crystal; space group; case; functional; remark; result; expt.
Tl2O; -; sheet; PBEsol+D3(BJ); -; electron affinity χ 4.30 eV; -
ordered Si0.5Ge0.5; Pmma; 4:4 superlattice; GFN1-xTB (tight binding); -; average volume per atom 23.0 Å³/atom; -
BaAgBi; P63/mmc; -; DFT-PBE; -; compression modulus 34 GPa; -
AlInGa2Sb4; P-4m2; 1:1 superlattice; r2SCAN+D3(BJ); doubtful: the gap is so narrow that the bands may be inverted; m_e* 0.02 m₀; -
CuTaO3; R-3c; -; DFT-PBE; -; m_e* 0.59 m₀; -
Ba2TaSnO6; P4/mmm; 2:2 superlattice; DFT-PBEsol; -; "mass density 8.002 g/cm^3; mean nearest-neighbour (NN) spacing 2.208 angstrom; cell length a 4.104 angstrom; unit-cell edge length c 16.52 angstrom; average bond length from Sn to its 6 closest atoms 2.074 angstrom; average bond length from Ta to its 6 closest atoms 2.039 angstrom"; -
carbon (C); -; free-standing 2D crystal; DFT-PBE; doubtful; workfunction 4.25 eV; -
TaSnC2; P3m1; 2:2 superlattice; SCAN; -; density of states within about 0.4 eV of the Fermi energy 0.209 states/eV per atom; -
InGaSe2; -; sheet; PBE+D3; -; formation energy -0.49 eV atom⁻¹; -
NbS2; -; sheet, two layers, parallel, S over a deeper S; DFT-PBE; -; workfunction 5.49 eV; -
anti-K2NiF4-type Ca4As2O; -; -; PBE0@PBE; -; calculated band-gap energy 2.74 eV; -
tantalum(IV) sulfide (TaS2); -; free-standing 2D crystal, parallel bilayer, S-on-S stacking; PBE+D3(BJ); -; "cell length a 3.337 angstrom; mean nearest-neighbour (NN) spacing 2.468 angstrom; vertical distance between the top and bottom atoms 9.462 angstrom; spacing d between monolayer centers in the bilayer 6.372 angstrom"; -
SbAsS2I2; Pmc2_1; 4:4 superlattice; PBE+D3(BJ); -; formation energy -0.45 eV atom⁻¹; -
PdIrCo4Pt2; P2/c; 2:2 superlattice; DFT-PBEsol; -; "mass density 14.94 g/cm^3; mean nearest-neighbour (NN) spacing 2.590 angstrom; cell length a 4.585 angstrom; cell length b 5.292 angstrom; unit-cell edge length c 8.610 angstrom; ∠(a, c) of the conventional cell 100.3 °"; -
Zn4TeSSe2; P3m1; 1:1 superlattice; HSE06@PBE; -; calculated band-gap energy 1.28 eV; -
Fe2CoRhN; P4/mmm; 2:2 superlattice; DFT-PBE; -; average volume per atom 11.3 Å³/atom; -
TaNbSeSTe2; P3m1; 1:1 superlattice; rSCAN; doubtful: the average over energy may be far from the value at the Fermi level itself, and can even change the other way; density of states within about 0.4 eV of the Fermi energy 0.694 states/eV per atom; -
YAlN2; P3m1; -; DFT-PBEsol; -; m_e* 0.25 m₀; -
Ca2Bi; I4/mmm; -; WC; -; calculated band-gap energy 0.00 eV; -
Cd2MgZnS2Se2; P3m1; 1:1 superlattice; PBE0@PBE; -; calculated band-gap energy 3.15 eV; -
Sn4TeSeS6; C2; 2:2 superlattice; DFT (LDA); -; m_e* 0.32 m₀; -
anatase titania; I4_1/amd; -; DFT-PBE; -; "cell length a 3.803 angstrom; unit-cell edge length c 9.712 angstrom; mass density 3.777 g/cm^3; mean nearest-neighbour (NN) spacing 1.948 angstrom; average bond length from Ti to its 6 closest atoms 1.967 angstrom"; a = 3.78, c = 9.51 Å (anatase, 300 K), density 3.899 g/cm³ (anatase, 299 K, X-ray cell volume)
TaMo2; Fmmm; -; DFT (r2SCAN); -; "mass density 12.63 g/cm^3; mean nearest-neighbour (NN) spacing 2.716 angstrom; cell length a 3.193 angstrom; cell length b 4.583 angstrom; unit-cell edge length c 13.40 angstrom; average bond length from Ta to its 8 closest atoms 2.783 angstrom"; -
TaVNb2C2N2; Pm; 1 + 1 superlattice; LAK; -; average volume per atom 10.9 Å³/atom; -